DD-RSH-CAM run on ordered Cd₀.₂₅Zn₀.₇₅Se₀.₂₅Te₀.₂₅S₀.₅ [Pmm2] finished: computed smallest direct gap = 2.143 eV
DFT (r2SCAN) run on MnCo4Tl2In [Pmmm] (remark: doubtful) finished: bulk modulus = 105 GPa
hybrid DFT (HSE06) run on arsenopyrite (iron arsenic sulfide), pressure: 3 GPa finished: computed band gap = 1.46 eV [experiment: FeAsS (P21/c) at ambient pressure: band gap 0.78 eV]
rev-vdW-DF2 run on hafnium oxide Hf₄O [Pm-3m] finished: Poisson's ratio (Hill average) = 0.260, longitudinal speed of sound in a polycrystal = 4.377 km/s, transverse speed of sound in a polycrystal = 2.492 km/s, elastic Debye temperature = 315.5 K
DFT-LDA run on barium zirconium palladium oxide Ba₂ZrPdO₆ [Fm-3m] finished: energy of formation = -2.82 eV per atom
hybrid DFT (HSE06) run on ZrIrZnIn [F-43m] finished: bulk modulus = 157 GPa
hybrid DFT (HSE06) run on GeSbSe₃ [R3m], in the GeSbTe₃ lattice finished: computed band gap = 0.00 eV
optPBE-vdW run on rhodium copper silicide Rh₂CuSi [Immm] finished: volume = 13.0 Å³ per atom
MS0 run on magnesium boron nitride [P4/mmm], +1.6% equibiaxial strain in (001), other strain components zero finished: energy relative to the unstrained cell = 4.471 meV/atom, mean in-plane stress, positive in tension = 4.613 GPa
hybrid DFT (HSE06) run on 2H-ScCuO₂ [P6₃/mmc], uniaxial strain ε = -3% along [1-100] finished: computed smallest direct gap = 3.706 eV [experiment: unstrained ScCuO2 (3-layer polytype, R-3m): optical gap 3.88 eV (powder, UV-vis absorption spectra)]
DFT (r2SCAN) run on Ti6TaSiC4 [P-6m2] finished: computed band gap = 0.00 eV
DFT (r2SCAN) run on CaLiScIn [F-43m] finished: density = 3.470 g/cm³, mean distance to the nearest neighbour = 3.179 Å, lattice constant a = 7.343 Å, mean distance from the Li site to its 8 nearest neighbours = 3.179 Å
DFT (r2SCAN) run on Fe-Co compound Fe₂Co [P-3m1], under biaxial strain of +1.5% in the (0001) plane finished: net moment = 2.43 μB per atom
MACE-MPA-0 (machine-learned potential) run on calcium copper phosphide CaCuP [P6₃/mmc] finished: volume = 18.5 Å³ per atom
MS-PBEl run on BaRu₂GeP [I4mm] finished: density of states within about 0.2 eV of the Fermi level = 0.441 states/eV per atom
DFT-LDA run on sodium yttrium silver selenide NaY₂AgSe₄ [P2/m] (remark: doubtful: it includes the strain energy of another functional's geometry) finished: energy of formation = -1.42 eV per atom